At the HSE06 level, MnZn3Te4 (space group P-42m, No. 111) (-1.6% biaxial strain parallel to (110)) shows a net magnetic moment of 0.00 μB per atom.
At the WC level, Ni3Zn3Si (space group R-3m, No. 166) (with the lattice vectors of Ni3Zn3Ga) shows a net magnetic moment of 0.00 μB per atom.
At the r2SCAN level, FeRh4 (space group I4/m) (remark: not the ground state) shows a net magnetic moment of 0.84 μB per atom.
According to PBEsol+U, Pb2FeNbO6 (space group P4/mmm, No. 123) has a net magnetic moment of 0.50 μB per atom.
At the HSE06 level, MgMnNi4Au2N2 (space group I4/mmm) (-3% biaxial strain in the (100) plane) (remark: not the ground state) shows a net magnetic moment of 0.57 μB per atom.
According to LDA, VPtS2Se2 (space group P3m1, No. 156) has a net magnetic moment of 0.17 μB per atom.
Experimentally, Mn2FeGa (tetragonal Heusler (D0_22-type), I4/mmm) has a saturation moment per atom of 0.1775 μB (5 K, magnetometry). At the HSE06 level, inverse Heusler Mn2FeGa (space group F-43m, No. 216) shows a net magnetic moment of 2.87 μB per atom.
At the PBEsol level, Ti2GaAl (space group Fm-3m) (on the lattice of Sc2GaAl) shows a net magnetic moment of 0.23 μB per atom.